Computed values

crystal	symmetry	case	method	remark	calculated band gap [eV]	observed
rhombohedral Al2 As1 N1	R3̄m	-	hybrid DFT (HSE06)	-	0.00	-
cubic Co1 V7	Pm3̄	lattice fixed to that of Ta₇Co	optB88-vdW	-	0.00	-
hexagonal Se2 Te4 W3	P6̄m2	-	GLLB-SC	-	0.56	-
BaAg2Si	P63/mmc	-	DFT (LDA)	-	0.00	-
tetragonal B1 Ge1 Li1 S4	I4̄	I4̄-type order, 100% pairs of dissimilar atoms	DFT (PBEsol)	-	2.53	-
FeTeCl7	P1	-	r²SCAN0	-	4.33	-
triclinic C₄H₅N₃Se	P1̄	pressurized to 3 GPa	LAK	-	3.42	-
antifluorite Rb₂O	-	pressurized to 0.5 GPa	GW (G0W0 from HSE06)	-	3.30	-
Pd2PtCd2O8	C2/m	-	HSE12	-	3.02	-
Li5HCl4	I4/mmm	-1% uniaxial strain along [110]	DFT (r2SCAN)	-	5.26	-
orthorhombic Ga1 In1 P2	Cmmm	-	mBEEF	-	0.00	Ga1 In1 P2 (alloy, F-43m): band gap = 1.9 eV (295 K)
monoclinic Al2 Cu1 I1 S3	Cm	+4.5% uniaxial strain parallel to [100]	HSE03	-	2.47	-
Pb3SnZnTe5	R3m	-	hybrid DFT (HSE06)	doubtful: so small a gap may close between the k-points	0.07	-
Zn4AlGaO7	P63/mmc	+3% biaxial strain in the (0001) plane	BLYP	-	1.45	-
FeCu12In3	P4/mmm	on the lattice of FePt12In3	DFT (r2SCAN)	-	0.00	-
Ir2Sn	Pnma	-	r²SCAN+SOC	-	0.00	-
Cu9ZnGa2	P4/mmm	-	vdW-DF-C09	-	0.00	-
rhombohedral As1 Ga2 In2 P3	R3m	-	HSE12s	-	1.37	-
RbYBiH	R3m	on the lattice of RbInBiH	hybrid DFT (HSE06)	-	2.12	-
Sc2TiZnN	P4/mmm	-4.5% uniaxial strain along [001]	DFT (LDA)	-	0.00	-
PtS2	Pnnm	-	PBEsol+SOC	-	0.00	PtS2 (P-3m1): band gap = 0.95 eV (layer-type structure)
rhombohedral In1 N4 Sc3	R3m	-	hybrid DFT (HSE06)	-	2.80	-
orthorhombic Al1 Co3 Mo2	Cmmm	lattice fixed to that of Ti₂Co₃Al	DFT (r2SCAN)	-	0.00	-
tetragonal In1 S1	I4/mmm	-	hybrid DFT (HSE06)	-	0.71	In1 S1 (β, orthorhombic, Pnnm): band gap = 2.07 eV (indirect)
tetragonal Si1 Sn1	I4̄	biaxially strained by -1.6% in the (001) plane	GLLB-SC	-	0.69	-
Cs3RhF6	C2/m	-	mBJ	-	3.88	-
orthorhombic Bi2 Co1 Hf4 Zr2	Amm2	-	HISS	-	0.00	-
monoclinic C5 Nb1 Zr5	C2/m	uniaxial ε_[001] = +1.5%, ε_⊥ = 0	r²SCAN+D3(BJ)-ATM	-	0.00	-
tetragonal Co1 Ir3	I4/mmm	-	HISS	-	0.00	-
Ga7AlTeSe7	P3m1	-0.5% uniaxial strain along [1-100]	HSE06+D3	-	1.50	-
Ni3HgAl2	P4/mmm	-	SG4	-	0.00	-
monoclinic S1 Sc4 Te5	C2/m	-	optB88-vdW	-	0.00	-